## Ti2V2C3 (C2/m), (010) surface, 7.5 Å film
DFT (r2SCAN) results
calculated band-gap energy: 0.0 eV

## Al$_{2}$Ni (I4/mmm, No. 139), (100) facet, 8.0 Å thick film
hybrid DFT (HSE06) results
calculated band-gap energy: 0.0 eV

## Ba$_{3}$SiO (I4/mcm, No. 140)
LAK results
calculated band-gap energy: 0.3 eV
experiment: Ba3SiO (orthorhombic inverse perovskite, Pnma): band gap = 0.62 eV (ceramic, 300 K, diffuse reflectance)

## BiMgS$_{2}$Br (C2/m, No. 12), (100) facet, 12.6 Å thick film
hybrid DFT (HSE06) results
calculated band-gap energy: 2.1 eV

## MgAuP (P3m1), (11-20) surface, 8.2 Å film
hybrid DFT (HSE06) results
calculated band-gap energy: 0.7 eV

## In6Ga4AsP5Sb4 (C2)
hybrid DFT (HSE06) results
calculated band-gap energy: 0.6 eV

## PtAg3 (Pm-3m)
HSE03 results
calculated band-gap energy: 0.0 eV

## ordered RbAl$_{0.75}$In$_{0.25}$BiH (P3m1, No. 156)
DFT (PBEsol) results
calculated band-gap energy: 0.4 eV